Ca2(O2)F2 (P-3m1)
functional: r2SCAN+rVV10
mean atomic volume: 13 A^3/atom

Lu5Ni2Bi (I4/mcm)
functional: r2SCAN
mean atomic volume: 23 A^3/atom

KNOF2 (Pnma)
functional: r2SCAN
mean atomic volume: 16 A^3/atom

YAsSe (P4/nmm)
functional: r2SCAN+rVV10
mean atomic volume: 22 A^3/atom

Sr6Cu3N5 (P4_2mc)
functional: r2SCAN
mean atomic volume: 19 A^3/atom
measured: volume = 19.63 Å³/atom (diffraction)

Cs2LiVO4 (Cmc21)
functional: r2SCAN+rVV10
mean atomic volume: 18 A^3/atom
measured: volume = 19.02 Å³/atom (diffraction)

Fe2Ge (P-3m1)
functional: r2SCAN
mean atomic volume: 12 A^3/atom

CsSi2O4(OH) (C2/m)
functional: r2SCAN
mean atomic volume: 16 A^3/atom

TiPt6Al (Fm-3m)
functional: r2SCAN
mean atomic volume: 15 A^3/atom

VRuBe4 (F-43m)
functional: r2SCAN
mean atomic volume: 9 A^3/atom

GaZrN2 (P4/mmm)
functional: r2SCAN
mean atomic volume: 11 A^3/atom

MgGaF5 (C2/c)
functional: r2SCAN
mean atomic volume: 12 A^3/atom